Within r²SCAN0, CsO6ScSe2 (Pnma) is found to have a calculated least direct gap of 6.99 eV. When it is measured, the optical gap is 5.2 eV (298 K, UV-vis diffuse reflectance).